DFT results

Formula & Symmetry & Case & Functional & Remark & Result & expt. \\
\hline
3R-CuCrO2 & - & - & PBE0 & the highest of several in any direction & LO phonon at Γ 780 cm⁻¹ & - \\
CaMg2Bi2 & P-3m1, no. 164 & structure from r2SCAN with the rVV10 vdW correction & HISS & - & calculated band gap 1.41 eV & - \\
rhombohedral CrBr3 & - & - & revTPSS & it relaxed far from the starting structure & formation energy -0.86 eV per atom & formation enthalpy -427 kJ/mol, or -1.11 eV/atom (298 K) \\
tetragonal Nb5Ge3 & - & - & r²SCAN+D3 & - & net magnetic moment 0.00 μB per atom & - \\
hcp Zn & P63/mmc, no. 194 & - & r2SCAN & - & isotropic shear modulus 42.7 GPa; isotropic Young's modulus 107 GPa; isotropic Poisson's ratio 0.257; elastic constant C11 211 GPa; elastic constant C12 54.8 GPa; elastic constant C13 58.1 GPa & shear modulus 39.4 GPa (hcp, polycrystal), Young's modulus 105 GPa (298 K), Poisson's ratio 0.25 (polycrystal, 295 K), C11 161 GPa (hexagonal, single crystal, 298 K, adiabatic), C12 34.2 GPa (single crystal, 298 K, adiabatic), C13 51.7 GPa (single crystal) \\
orthorhombic Ni2Si & - & - & vdW-DF3-opt2 & - & volume 10.9 Å³ per atom & volume 10.92 Å³/atom (diffraction) \\
rhombohedral B4C & - & r2SCAN-optimized structure & GLLB-SC & - & calculated least direct gap 2.72 eV & band gap 2.0 eV (icosahedral) \\
CaSiN2 & Pbca, no. 61 & r2SCAN-optimized structure & r²SCAN0 & - & calculated least direct gap 5.80 eV & optical gap 4.16 eV (orthorhombic, approximate value, diffuse reflection spectrum) \\
rock-salt YbP & - & - & PBEsol & - & net magnetic moment 0.00 μB per atom & - \\
Rb2Zn3(SeO3)4 & P21/c & - & PBEsol & - & formation energy -1.26 eV per atom & - \\
stibnite Sb2S3 & - & - & HSEsol & - & calculated least direct gap 1.90 eV & smallest direct gap 1.72 eV (single crystal, optical absorption) \\
gamma-CuCl & - & - & r2SCAN & - & volume 19.2 Å³ per atom & volume 19.90 Å³/atom (diffraction) \\
A-type Ce2O3 & - & - & revTPSS & - & calculated band gap 0.00 eV & band gap 2.4 eV (optical measurement) \\
rhombohedral LaAlO3 & - & - & vdW-DF3-opt2 & - & volume 10.9 Å³ per atom & volume 11.05 Å³/atom (diffraction) \\
RbSc(SeO3)2 & P63mc & on the r2SCAN structure & G0W0 from PBE & - & calculated least direct gap 7.16 eV & optical gap 4.9 eV (298 K, UV-vis diffuse reflectance) \\
rock-salt LiCl & Fm-3m, no. 225 & - & BLYP & - & static dielectric constant 28.1 & static permittivity 12 (NaCl type, infrared reflectivity oscillator fit) \\
Magnéli phase W10O29 & - & - & optB88-vdW & - & net magnetic moment 0.00 μB per atom & - \\
K3Mo10O30 & C2/m, no. 12 & - & MS2 & - & volume 14.3 Å³ per atom & volume 14.08 Å³/atom (diffraction) \\
ilmenite NiTiO3 & R-3, no. 148 & - & r²SCAN+U, harmonic & with Born charges and ε∞ in PBEsol+U & highest phonon at Γ with LO-TO splitting 762 cm⁻¹ & - \\
Ga4SnS7 & Pc, no. 7 & - & HSE06, corrected for spin-orbit coupling & - & calculated band gap 3.19 eV & band gap 3.1 eV (monoclinic) \\
wurtzite-derived Zn2PN3 & - & - & r2SCAN & - & formation energy -0.52 eV per atom & - \\
lorándite TlAsS2 & - & - & PBE & - & lattice constant b 11.646 Å; lattice constant c 13.082 Å; cell angle β 105.78 degrees & - \\
IrS2 & Pnma & - & vdW-DF-cx & - & volume 16.6 Å³ per atom & volume 16.54 Å³/atom (diffraction) \\
pyrite-type MnS2 & - & - & PBE+U & in its own antiferromagnetic order & net magnetic moment 0.00 μB per atom & - \\
CdI2-type VCl2 & - & - & revPBE & it relaxed far from the starting structure & calculated least direct gap 1.59 eV & - \\
chalcostibite CuSbS2 & Pnma & - & PBE0 & - & formation energy -0.32 eV per atom & formation enthalpy -119 kJ/mol (298 K, EMF) \\
orthorhombic NaBF4 & - & - & r2SCAN & - & volume 11.7 Å³ per atom & volume 12.11 Å³/atom (diffraction) \\
zinc-blende BeS & F-43m & - & optB86b-vdW & - & lattice constant a 4.861 Å & a = 4.862 Å (zinc blende) \\
Ni2MnGa & Fm-3m & - & vdW-DF3-opt2 & - & formation energy -0.26 eV per atom & formation enthalpy -119 kJ/mol, or -0.309 eV per atom (give or take 0.04, by high-temperature direct reaction calorimetry) \\
alpha-Sr & - & - & B3LYP & - & isotropic shear modulus 3.09 GPa; isotropic Young's modulus 8.45 GPa; isotropic Poisson's ratio 0.365; elastic constant C11 12.9 GPa; elastic constant C12 9.2 GPa; elastic constant C13 9.2 GPa & shear modulus 6.08 GPa, Young's modulus 15.7 GPa (fcc, 300 K, annealed), Poisson's ratio 0.28 (fcc, polycrystal, derived from measured elastic moduli), C11 17 GPa (from measured phonon spectra), C12 12.04 GPa (from measured phonon spectra) \\
γ-WO3 & - & r2SCAN-optimized structure & G0W0 from HSE06 & - & calculated least direct gap 3.42 eV & smallest direct gap 3.5 eV (direct optical gap, photoelectrochemical) \\
α-WSi2 & - & - & HSE06+D3 & - & elastic constant C33 658 GPa; elastic constant C44 252 GPa; elastic constant C66 252 GPa & C33 552.3 GPa, C44 211.6 GPa, C66 217.5 GPa \\